First-principles data

PBE predicts that MgZnO2 in P4/mmm has a cell parameter a of 3.040 angstrom, a cell length c of 4.290 angstrom, a mass density of 5.096 g/cm^3, an average nearest-neighbor distance ⟨d$_{NN}$⟩ of 2.145 angstrom and a shortest interatomic distance of 2.145 angstrom. rev-vdW-DF2 predicts that S$_{Se}$ (6-fold site) in GeSb$_2$Se$_2$Te$_2$ in R3m, rhombohedral (1 of 8 replaced) has a cell parameter a of 4.143 angstrom, a cell length c of 39.99 angstrom, a mean dopant-site bond length (CN = 6) of 2.961 angstrom and a relative change in volume per atom of -0.618 %. PBEsol gives orthorhombic cadmium orthostannate a cell parameter a of 5.564 angstrom, a lattice constant b of 9.923 angstrom, a cell length c of 3.194 angstrom, a mass density of 7.676 g/cm^3, an average nearest-neighbor distance ⟨d$_{NN}$⟩ of 2.128 angstrom and a shortest interatomic distance of 2.057 angstrom. In experiments on it, a = 5.546, b = 9.888, c = 3.193 Å (diffraction, on the paper's own axes). PBEsol gives Br$_{S}$ in CdZnSSe in R3m, rhombohedral (doped with 14.3% bromine) a cell parameter a of 4.086 angstrom, a cell length c of 20.12 angstrom, a mean dopant-site bond length (CN = 4) of 2.766 angstrom and a relative change in volume per atom of 3.103 %. PBEsol predicts that Bi$_{Pt}$ in PdPtSTe in Pmm2, orthorhombic (doped with 25% bismuth) has a cell parameter a of 3.780 angstrom, a lattice constant b of 3.776 angstrom, a cell length c of 6.476 angstrom, a mean dopant-site bond length (CN = 4) of 2.836 angstrom and a relative change in volume per atom of 4.468 %. r2SCAN gives Ba$_2$GaTaO$_6$ in Fm$\bar{3}$m, cubic a cell parameter a of 8.071 angstrom. PBEsol predicts that Ta$_4$WC$_5$ in Immm, orthorhombic has a cell parameter a of 3.127 angstrom, a lattice constant b of 4.417 angstrom, a cell length c of 15.65 angstrom, a mass density of 14.86 g/cm^3, an average nearest-neighbor distance ⟨d$_{NN}$⟩ of 2.205 angstrom and a mean bond length at the Ta site for 6-fold coordination of 2.214 angstrom. PBE+D3(BJ) predicts that P$_{Se}$ in hafnium(IV) selenide in P$\bar{3}$m1, trigonal (5.56% P-doped, under -1% (0001) epitaxial strain) has a cell parameter a of 3.678 angstrom, a cell length c of 6.071 angstrom, a mean dopant-site bond length (CN = 3) of 2.528 angstrom and a relative change in volume per atom of -0.299 %.